{"compound": "K2CdCl4", "space_group": "I4/mmm", "method": "vdW-DF2", "bulk elastic modulus [GPa]": 22}
{"compound": "zincblende zinc monoxide", "system": "-1.2% strain applied along the [110] axis", "method": "MACE-MPA-0 (machine-learned potential)", "atomic volume [Å³ per atom]": 12.4, "observed": "unstrained ZnO (P63mc): volume 11.90 Å³/atom (293 K, diffraction)"}
{"compound": "β-LiAl", "space_group": "Fd-3m", "system": "-2% uniaxial strain along [110]", "method": "PBE+D3(BJ)", "density of states within about 0.2 eV of the Fermi energy [states/eV per atom]": 0.169, "Fermi-surface average of vF [10⁵ m/s]": 5.482, "E_strain [meV/atom]": 1.756, "uniaxial stress (tension positive) [GPa]": -2.108}
{"compound": "Ba2NBr", "space_group": "C2/m", "method": "PET-OMAD-S (machine-learned potential)", "Debye temperature (elastic) [K]": 194.6}
{"compound": "Sc3Pt2Au", "space_group": "P-3m1", "method": "PBEsol", "volumetric mass density [g cm⁻³]": 11.20, "avg. NN distance rNN [Å]": 2.816, "a [Å]": 4.649, "c-axis lattice parameter [Å]": 5.722, "mean Au–neighbor distance (8 nearest neighbors) [Å]": 2.861, "mean Pt–neighbor distance (8 nearest neighbors) [Å]": 2.847}
{"compound": "NiRhAl2", "space_group": "P4/mmm", "method": "PBE", "remark": "without LO-TO splitting", "highest phonon wavenumber at q = 0 (without LO–TO splitting) [cm-1]": 385}
{"compound": "SrMg2Sb2", "space_group": "P-3m1", "system": "biaxial ε∥ = +2%, (0001) plane", "method": "r2SCAN", "E_strain [meV/atom]": 6.817, "mean biaxial stress (tension positive) [GPa]": 1.766}
{"compound": "PtIn2", "space_group": "Fm-3m", "method": "r2SCAN", "density of states within about 0.2 eV of the Fermi energy [states/eV per atom]": 0.361, "Fermi-surface average of vF [10⁵ m/s]": 11.93, "directionally averaged bare plasma frequency [eV]": 7.941, "direction-averaged ρλ [10⁻¹⁶ Ω m²]": 9.579}
{"compound": "vanadium(II) selenide", "space_group": "P63/mmc", "method": "PBEsol", "remark": "not the ground state", "net magnetization [Bohr magnetons per atom]": 1.01}
{"compound": "cubic boron monophosphide", "system": "+2.4% strain applied along the [111] axis", "method": "PBE", "E_strain [meV/atom]": 8.051, "uniaxial stress (tension positive) [GPa]": 9.091}
{"compound": "TaNbSi", "space_group": "P3m1", "method": "r2SCAN", "formation energy per atom [eV/atom]": -0.05}
{"compound": "caesium silver antimony chloride double perovskite", "space_group": "Fm-3m", "system": "biaxial ε∥ = +3.6%, (111) plane", "method": "PBEsol", "direction-averaged hole mass mh (harmonic mean) [m₀]": 0.393, "E_strain [meV/atom]": 8.265, "mean biaxial stress (tension positive) [GPa]": 1.266}